Simulation summary

InLaS2 [R-3m]
functional: r2SCAN+rVV10
computed band gap: 1.7 eV

CdGe2Se2 [P-3m1]
functional: HSE06 hybrid DFT
computed band gap: 0.0 eV

Be2Si2C3 [I-4m2]
functional: HSE06 hybrid DFT
computed band gap: 1.5 eV

NbZr4N5 [I4/m]
functional: r2SCAN meta-GGA
computed band gap: 0.0 eV

sulphur tetrafluoride [Fdd2]
functional: HSE06+D3
computed band gap: 6.7 eV

ScGeAsO6 [P312]
functional: r2SCAN meta-GGA
computed band gap: 4.1 eV

chalcopyrite CdSiSb2
functional: HSE06 hybrid DFT
computed band gap: 0.9 eV

Sr2Mg4InGa3N8 [P2/m]
functional: HSE06 hybrid DFT
computed band gap: 2.5 eV

brookite (titania)
functional: r2SCAN meta-GGA
computed band gap: 2.7 eV
expt.: band gap = 3.2 eV (brookite, approximate)

InPbTeI [R3m]
functional: r2SCAN+rVV10
computed band gap: 0.5 eV

TiZr4Te4 [I4/m]
functional: vdW-DF-cx
computed band gap: 0.0 eV

Ti3Ru3As2P [P-6]
functional: r2SCAN+rVV10
computed band gap: 0.0 eV

Zn2GeS4 [I-4]
functional: an optimally tuned hybrid with spin-orbit coupling
computed band gap: 3.5 eV

ordered Ga0.5Al0.5Te [R3m]
functional: DD-r2SCANH with spin-orbit coupling
computed band gap: 1.5 eV

HgSrBaGe [Imma]
functional: HSE06 hybrid DFT
computed band gap: 0.0 eV

CaNaCsI3Br [Pnma]
functional: DD-RSH-CAM with spin-orbit coupling
computed band gap: 5.7 eV

nitrogen oxide trifluoride [Cc]
functional: r2SCAN+rVV10
computed band gap: 5.8 eV

GaZnGeN3 [P2_1]
functional: HSE06 hybrid DFT
computed band gap: 3.1 eV
expt.: GaZnGeN3 (alloy, P63mc): band gap = 3.03 eV (diffuse reflectance)

ordered Ga0.5Al0.5F2 [Cc]
functional: HSE06 hybrid DFT
computed band gap: 3.7 eV

CoBaN [Pnma]
functional: HSE06 hybrid DFT
computed band gap: 0.7 eV

Ca2PrAs2Br [P-3m1]
functional: HSE06 hybrid DFT
remark: 4f levels left out
computed band gap: 0.9 eV

alpha-tetrafluoromethane [C2/c]
functional: HSE06 hybrid DFT
computed band gap: 11.7 eV

Tl3AlSi2Te6 [P-31c]
functional: HSE06 hybrid DFT
computed band gap: 1.2 eV

scandium carbodiimide [R-3c]
functional: r2SCAN meta-GGA
computed band gap: 3.7 eV